Experiment gives Mg2Si (Fm-3m) a highest zone-centre phonon of 267 cm⁻¹ (at 300 K). When beta-Mg<sub>2</sub>Si is calculated with HSE (remark: without LO-TO splitting), the highest zone-center phonon frequency is 282 cm⁻¹.

When cubic Co<sub>7</sub>Ag (Fm-3m) (same cell size and shape as Co<sub>7</sub>Cu) is calculated with MACE-MPA-0 (machine-learned potential) (remark: without LO-TO splitting), the highest zone-center phonon frequency is 328 cm⁻¹.

When tetragonal AgZn<sub>2</sub>AlTe<sub>4</sub> (I-42m) is calculated with r²SCAN (remark: without LO-TO splitting), the highest zone-center phonon frequency is 311 cm⁻¹.

We ran r2SCAN+D4 on tetragonal ZnAlBO<sub>4</sub> (I-4) (remark: without LO-TO splitting) and found that its highest zone-center phonon frequency is 941 cm⁻¹.

When tetragonal Ta<sub>8</sub>Ga (I4/mmm) is calculated with r²SCAN (remark: without LO-TO splitting), the highest zone-center phonon frequency is 188 cm⁻¹.

When trigonal Cu<sub>2</sub>Al<sub>7</sub> (P-31m) is calculated with PET-OMat-S (machine-learned potential) (remark: without LO-TO splitting), the highest zone-center phonon frequency is 346 cm⁻¹.

When rhombohedral LuH<sub>2</sub>Cl (R-3m) is calculated with HSE06+D3(BJ) (remark: without LO-TO splitting), the highest zone-center phonon frequency is 1411 cm⁻¹.

When tetragonal InO (I4/mmm) is calculated with GGA-PBEsol (remark: without LO-TO splitting), the highest zone-center phonon frequency is 514 cm⁻¹.

When rhombohedral Ga<sub>3</sub>B<sub>2</sub>NAs<sub>4</sub> (R3m) is calculated with MACE-MPA-0 (machine-learned potential) (remark: without LO-TO splitting), the highest zone-center phonon frequency is 447 cm⁻¹.

When Ca2LaNbO6 (R3) is calculated with MACE-MPA-0 (machine-learned potential) (remark: without LO-TO splitting), the highest zone-center phonon frequency is 678 cm⁻¹.

We ran BLYP+D3 on α-O (C2/m) (P = 4.5 GPa) (remark: without LO-TO splitting) and found that its highest zone-center phonon frequency is 1490 cm⁻¹.

We ran r2SCAN+D4 on cubic Al<sub>3</sub>BN<sub>4</sub> (P-43m) ((110) plane strained biaxially by +0.5%) (remark: without LO-TO splitting) and found that its highest zone-center phonon frequency is 787 cm⁻¹.

When tetragonal BaBe<sub>2</sub>N<sub>2</sub> (I4/mcm) is calculated with GGA-PBEsol (remark: without LO-TO splitting), the highest zone-center phonon frequency is 1011 cm⁻¹.

We ran GGA-PBEsol on monoclinic Pb<sub>2</sub>ZnSn<sub>3</sub>Se<sub>6</sub> (C2/m) (remark: without LO-TO splitting) and found that its highest zone-center phonon frequency is 234 cm⁻¹.

We ran r²SCAN on monoclinic Rb<sub>2</sub>NaInCl<sub>4</sub> (P2/m) (same cell size and shape as Rb<sub>2</sub>NaInBr<sub>4</sub>) (remark: without LO-TO splitting) and found that its highest zone-center phonon frequency is 138 cm⁻¹.

When NaMgZnBO3Br2 (R3) is calculated with HSE (remark: without LO-TO splitting), the highest zone-center phonon frequency is 1299 cm⁻¹.